Simulation summary

Within WC, Nb (space group Im-3m) is found to have a V/N of 17.6 Å³ per atom. When it is measured, the volume is 18.07 Å³/atom (diffraction).
Within PBEsol0, tetragonal LaCuOSe (lanthanum copper oxyselenide) (space group P4/nmm) is found to have a computed electronic band gap of 3.36 eV. Experimentally, it has a band gap of 2.8 eV (ZrCuSiAs type).